DFT results

crystal; symmetry; case; theory; remark; result; experiment
HfMn5O6; P-6, no. 174; -; PET-OMat-S (machine-learned potential); not the ground state; atomic volume 12.5 Å3/atom; -
HfTi2V2N5; R-3m, no. 166; -; DFT-PBEsol; -; density of states within about 0.2 eV of the Fermi energy 0.496 states/eV per atom; -
TaMo2; I4/mmm; -; AM05; -; "density of states within about 0.2 eV of the Fermi energy 0.429 states/eV per atom; Fermi-surface average of v_F 7.728 10⁵ m/s"; -
half-Heusler TiCoSb; F-43m; at 6 GPa; MACE-MPA-0 (machine-learned potential); -; lowest zone-centre optic mode frequency (negative when imaginary) 215.3 cm^-1; -
Cd3Be3S5Se; P3m1, no. 156; uniaxial strain ∥ [0001]: -1%; HSE06@PBE; -; theoretical direct gap E_g,dir 2.716 eV; -
TiSnS4; P3m1; -1.5% uniaxial strain along [11-20]; PBE+D3(BJ); doubtful: the gap is so narrow that the bands may be inverted; m_e* 0.71 m₀; -
Hf8N5; P-4m2, no. 115; uniaxial strain ∥ [001]: +3.6%; DFT-PBEsol; doubtful; E(ε) − E(0) 16.10 meV atom⁻¹; -
K4CuCrS4; I222, no. 23; -; DFT-PBEsol; -; net spin moment 0.30 μ_B/atom; -
L12 TiPd3; -; -; DFT-PBEsol; -; "density of states within about 0.2 eV of the Fermi energy 0.574 states/eV per atom; Fermi-surface average of v_F 2.062 10⁵ m/s; Voigt–Reuss–Hill shear modulus 100.5 GPa; Hill-averaged Young's modulus 259.7 GPa; C11 302.5 GPa; C12 161.4 GPa"; -
ordered Sr0.5Ca0.5O; Pnma, no. 62; -; DFT-PBE; doubtful: it includes the strain energy of another functional's geometry; energy relative to the P-6m2 phase -33.66 meV atom⁻¹; -
fcc silver; -; -; revPBE; -; "Fermi-surface average of v_F 14.08 10⁵ m/s; Voigt–Reuss–Hill shear modulus 25.14 GPa; Hill-averaged Young's modulus 68.42 GPa; C11 95.77 GPa; C12 74.88 GPa; C44 44.62 GPa"; shear modulus = 30.3 GPa (fcc), Young's modulus = 82.7 GPa (isotropic), C11 = 124 GPa (single crystal, 300 K), C12 = 90.7 GPa (fcc, single crystal, 298 K), C44 = 46.12 GPa (single crystal, 293 K, adiabatic)
1T-hafnium disulfide; -; -; vdW-DF-cx; -; atomic volume 21.8 Å3/atom; -
TiFeCoNi; Pmm2, no. 25; -; DFT-PBEsol; -; E_f -0.20 eV atom⁻¹; -
CdTiO2S; P4/mmm, no. 123; -; DFT-PBEsol; -; atomic volume 14.5 Å3/atom; -
tetrataenite (FeNi); -; -; EAM (force field); -; ΔE relative to the CuPt-type structure -167.2 meV atom⁻¹; -
Hf3Ti2Ga3; P63/mcm; +2.4% biaxial strain in the (0001) plane, other dimensions held; DFT (LDA); doubtful: the average over energy may be far from the value at the Fermi level itself, and can even change the other way; density of states within about 0.4 eV of the Fermi energy 0.948 states/eV per atom; -
Si3H; P-3m1, no. 164; (0001)-plane biaxial strain: +2%; rev-vdW-DF2; -; lowest zone-centre optic mode frequency (negative when imaginary) 76.75 cm^-1; -
In4AuSb5; Cm, no. 8; -; DFT-PBE; -; atomic volume 35.1 Å3/atom; -
tetragonal SRO; I4/mcm, no. 140; uniaxial ε_[001] = +3%, ε_⊥ = 0; DFT-PBE; -; "density of states within about 0.2 eV of the Fermi energy 0.426 states/eV per atom; DOS spin polarization near E_F -37.67 %; largest atomic spin magnetic moment 1.387 Bohr magnetons; E(ε) − E(0) 8.601 meV atom⁻¹; longitudinal stress in uniaxial tension (+) or compression (−) 7.123 GPa"; unstrained SrRuO3 (perovskite, Pnma): ordered moment = 1.4 μB (for Ru, neutron diffraction)
GeTe (germanium telluride); -; isolated sheet, biaxial strain ε_∥ = +1%; HSE03; -; electron affinity (EA) 3.35 eV; -
WSeTe; -; isolated sheet, biaxial strain ε_∥ = +3%; HSE06@PBE; -; theoretical bandgap energy 1.42 eV; -
TaWC2; P3m1, no. 156; uniaxial ε_[1-100] = -3.6%, ε_⊥ = 0; DFT-r2SCAN; -; "density of states within about 0.2 eV of the Fermi energy 0.542 states/eV per atom; Fermi-surface average of v_F 3.757 10⁵ m/s; longitudinal stress in uniaxial tension (+) or compression (−) -10.60 GPa"; -
C15 TaV2; Fd-3m, no. 227; uniaxial strain ∥ [001]: -1.5%; PET-MAD-S 1.6 (machine-learned potential); -; atomic volume 14.8 Å3/atom; unstrained TaV2 (Fd-3m): volume = 15.29 Å³/atom (diffraction)
GeBi2S4; -; sheet; DFT-PBEsol; doubtful; E_vac − E_F 6.36 eV; -
Ge3Ta5C5Sn3; P3m1; at 4 GPa; rev-vdW-DF2; -; theoretical bandgap energy 0.00 eV; -
ordered Sc0.6In0.4N; R-3m, no. 166; (0001)-plane biaxial strain: -1.5%; DFT-PBE; -; "a-axis lattice constant 3.215 Å; lattice parameter c 39.63 Å; density 6.103 g cm⁻³; mean nearest-neighbor separation 2.259 Å; shortest Sc–neighbor distance in the first coordination shell 2.238 Å; longest Sc–neighbour distance in the first coordination sphere 2.269 Å"; -
CaF2-type cobalt disilicide; -; [001], [110] shear strain component = +3%; DFT-PBEsol; -; "density of states within about 0.2 eV of the Fermi energy 0.355 states/eV per atom; Fermi-surface average of v_F 7.212 10⁵ m/s"; -
PtSn4; Ccce, no. 68; uniaxial strain ∥ [001]: +1.5%; MS2; -; density of states within about 0.2 eV of the Fermi energy 0.301 states/eV per atom; -
ordered AlP0.25As0.75; I-42m, no. 121; -; GFN1-xTB (tight binding); -; lowest zone-centre optic mode frequency (negative when imaginary) 67.46 cm^-1; -
CoPt3Al6; P3m1; -; DFT-PBE; -; density of states within about 0.2 eV of the Fermi energy 0.315 states/eV per atom; -
anatase titanium dioxide; -; -; PET-OMat-S (machine-learned potential); -; atomic volume 11.7 Å3/atom; volume = 11.17 Å³/atom (diffraction)
wurtzite zinc selenide; P63mc, no. 186; -; DFT-PBE; -; "density 5.066 g cm⁻³; mean nearest-neighbor separation 2.485 Å; a-axis lattice constant 4.052 Å; lattice parameter c 6.655 Å; mean distance d_avg of the 4 nearest atoms from the Se site 2.486 Å"; density = 5.26 g/cm³ (wurtzite, 300 K), a = 3.98, c = 6.53 Å (wurtzite)